We ran r2SCAN on cubic Zr$_{7}$ScC$_{8}$ [Fm-3m] and found that its cell volume per atom is 13.0 Å³ per atom.
We ran r2SCAN on orthorhombic MnNb$_{2}$Zr$_{3}$Ge$_{3}$ [Immm] and found that its D$_{calc}$ is 7.42 g cm⁻³, its energy above the lowest-energy combination of other phases is 48 meV atom⁻¹, its E$_{coh}$ is 5.68 eV/atom and its N(E$_{F}$) is 0.42 per eV per atom.
We ran r2SCAN on hexagonal GaAu$_{2}$Mg (10-10) [P6$_{3}$/mmc] and found that its γ$_{surf}$ is 1.09 J/m².
We ran r2SCAN on tetragonal Ni$_{9}$SiTe$_{2}$ [P4mm] and found that its cell volume per atom is 14.2 Å³ per atom.
When monoclinic Ga$_{4}$Hf$_{12}$Y$_{6}$N$_{9}$ (10-1) [C2/m] is calculated with r2SCAN, the workfunction is 3.19 eV.
When BaSrSmAgO5 [Pmc21] is calculated with r2SCAN, the D$_{calc}$ is 6.79 g cm⁻³ and the energy above the lowest-energy combination of other phases is -12 meV atom⁻¹.
We ran r²SCAN+rVV10 on orthorhombic Sr$_{3}$BSbN$_{2}$ (100) [P2$_{1}$2$_{1}$2$_{1}$] and found that its γ$_{surf}$ is 0.71 J/m².
We ran DD-r²SCANH with spin-orbit coupling on tetragonal Al$_{2}$GaInSb$_{4}$ [I-42m] and found that its smallest vertical gap relative to the band gap E$_{g}$, both from DD-r2SCANH is 0.14 eV.
We ran r2SCAN on tetragonal Ga$_{5}$Ti$_{2}$Ge [P4$_{2}$/nnm] and found that its formation energy per atom is -0.35 eV/atom.
When triclinic GeB$_{4}$O$_{7}$ [P-1] is calculated with HSE06, the calculated minimum vertical gap between the valence and conduction bands is 4.87 eV.
We ran r²SCAN+rVV10 on rhombohedral Zn$_{8}$Cd$_{7}$GdGeTe$_{7}$Se$_{8}$ (10-11) [R3m] (remark: perhaps lowered by a distortion) and found that its γ$_{surf}$ is 0.60 J/m².
When orthorhombic CdY$_{2}$Se$_{4}$ (011) [Cmc2$_{1}$] is calculated with r²SCAN+rVV10 (remark: perhaps lowered by a distortion), the γ$_{surf}$ is 0.73 J/m².
We ran HSE06 on cubic NbSr$_{6}$O$_{8}$ [Fm-3m] and found that its calculated band gap is 1.32 eV.
When monoclinic IrAlI$_{2}$Br$_{4}$ [C2/c] is calculated with r²SCAN+rVV10, the bulk modulus B is 22 GPa.
We ran LDA on Pd29Se4 [P4mm] and found that its formation energy per atom is -0.07 eV/atom.
When orthorhombic Ga$_{9}$Au$_{2}$Ca$_{3}$ [Immm] is calculated with r2SCAN, the G-modulus is 34 GPa and the elastic modulus (E) is 87 GPa.
We ran r²SCAN+rVV10 on orthorhombic Bi$_{18}$Ti$_{12}$La$_{4}$K [Cmmm] (remark: the magnetic order is undecided) and found that its maximum on-site magnetic moment is 0.08 Bohr magnetons, its magnetisation μ$_{0M}$ is 0.01 T and its abs(P(E$_{F}$)) is 1 %.
When H in an interstitial position (H$_{\mathrm{i}}$) in 2H-AlAuO$_{2}$ [P6$_{3}$/mmc] is calculated with r²SCAN+rVV10, against HSE06's band edges, the E$_{f}$(H_i⁺, E$_{F}$ = E$_{VBM}$) is 0.98 eV.
When CuMg30GaV16O72 [P3] is calculated with r2SCAN, the smallest energy separation to the next band among states near the valence band maximum is 0.00 eV and the abs(E$_{v}$↑ − E$_{v}$↓) is 0.00 eV.
We ran r2SCAN on tetragonal ZrHf$_{2}$Sc$_{2}$N$_{5}$ [I4/mmm] and found that its magnetic moment per atom is 0.00 μB/atom.
When orthorhombic lead zirconate [Pbam] is calculated with HSE06, the calculated minimum vertical gap between the valence and conduction bands is 3.85 eV and the calculated band-gap energy (incl. SOC) is 3.56 eV.
We ran r2SCAN on tetragonal PbSc [I4$_{1}$/amd] and found that its magnetic moment per atom is 0.00 μB/atom.
When orthorhombic dysprosium orthogallate [Pnma] is calculated with r2SCAN, the D$_{calc}$ is 8.51 g cm⁻³ and the energy above the lowest-energy combination of other phases is 25 meV atom⁻¹.
We ran r2SCAN on rhombohedral Ti$_{5}$Ga$_{2}$O$_{3}$ [R3m] and found that its cell volume per atom is 13.2 Å³ per atom.
We ran r2SCAN on orthorhombic AlNiSc [Imma] and found that its bulk modulus B is 122 GPa.
When Li2In2TeSe3 [Pm] is calculated with HSE06 with spin-orbit coupling, the calculated band gap is 0.51 eV.
When tetragonal BeZnCd$_{2}$S$_{4}$ (001) [I-4] is calculated with r²SCAN+rVV10, the γ$_{surf}$ is 0.90 J/m².
When cubic Ni$_{2}$Tb$_{2}$O$_{7}$ [Fd-3m] is calculated with r2SCAN, the bulk modulus B is 209 GPa.
We ran HSE06 on orthorhombic CuRb$_{2}$P [Cmcm] and found that its calculated band gap is 1.87 eV.
We ran r2SCAN on the (01-11) surface of MgPtCdGa [P-3m1] and found that its γ$_{surf}$ is 1.12 J/m².
When triclinic Mo$_{2}$Ni$_{6}$Sb$_{2}$O$_{17}$ (001) [P-1] is calculated with HSE06, as a correction to r²SCAN+U+rVV10, the HSE06 ionization potential is 9.47 eV and the depth of the HSE06 conduction band edge below the vacuum level at the most stable surface is 6.16 eV.
When tetragonal gallium tantalate [I4$_{1}$md] is calculated with r2SCAN, the calculated band gap is 2.91 eV. Experimentally, GaTaO4 (P2/c) has a band gap of 4.61 eV (powder, diffuse reflectance).